DFT results

Q: What does r2SCAN give for WRhCoCu (No. 216) (on the lattice of NbRhCoCu)?
A: The computed band gap is 0.00 eV.

Q: What does r2SCAN give for MgAu2SiSe4 (I-42m)?
A: The computed band gap is 0.26 eV.

Task: estimate the HSE06 result for La2RhPt3Sn4 (No. 115).
Answer: computed band gap 0.00 eV

Q: What does HSE06 give for TaNbGe (No. 189)?
A: The computed band gap is 0.00 eV.

Q: What does PBEsol give for AgCNS (No. 15) (+3% uniaxial strain along [100], other dimensions held)?
A: The computed band gap is 2.26 eV.
In experiments on AgCNS (C2/c), the band gap is 3.4 eV (powder, nanostructure, diffuse reflectance).

Task: estimate the r2SCAN result for wurtz-kesterite Ag2FeSiS4 (spins up-down-up-down).
Answer: computed band gap 0.60 eV

Q: What does HSE06+D3 give for C12H10Cl2CdN2O4 (No. 2)?
A: The computed band gap is 3.85 eV.

Task: estimate the r2SCAN result for K4TlInCl6 (No. 12) (+1.5% biaxial strain in the (010) plane).
Answer: computed band gap 3.76 eV